Computed values

Within r²SCAN, Pd$_3$Co$_3$C (P31m) is found to have a volume per atom of 12.5 Å3/atom. Bi$_2$Zn$_3$ (P4$_2$/nmc) (without spin polarization) was studied in r²SCAN+rVV10, where its volume per atom equals 26.2 Å3/atom. Within r²SCAN+U, NaCrTiO4 (Pnma) is found to have a volume per atom of 10.2 Å3/atom. AsF$_5$ (arsenic pentafluoride) (I4/m) was studied in r²SCAN+rVV10, where its volume per atom equals 12.2 Å3/atom. When AsF5 (P63/mmc) is measured, the volume is 15.42 Å³/atom (diffraction). BeO$_6$ (I$\bar{4}$2d) was studied in r²SCAN, where its volume per atom equals 25.1 Å3/atom. Within r²SCAN+rVV10, MoSnN$_2$ (P2/m) is found to have a volume per atom of 13.7 Å3/atom. Li$_5$Fe$_4$SiO$_{16}$P$_3$ (P1) was studied in r²SCAN+U, where its volume per atom equals 11.6 Å3/atom. Pd$_{12}$GeSi$_5$ (P$\bar{6}$2m) was studied in PBEsol, where its volume per atom equals 14.0 Å3/atom. Ga$_4$Ni$_8$VTa$_3$ (Pm$\bar{3}$m) was studied in r²SCAN, where its volume per atom equals 12.7 Å3/atom. Zn2SnO3(CO3) (P-1) was studied in r²SCAN+rVV10, where its volume per atom equals 10.5 Å3/atom. Rh$_3$Fe$_2$Si (P4/mmm) was studied in r²SCAN, where its volume per atom equals 13.1 Å3/atom. AgPt$_3$O (Pmmm) was studied in r²SCAN, where its volume per atom equals 14.7 Å3/atom.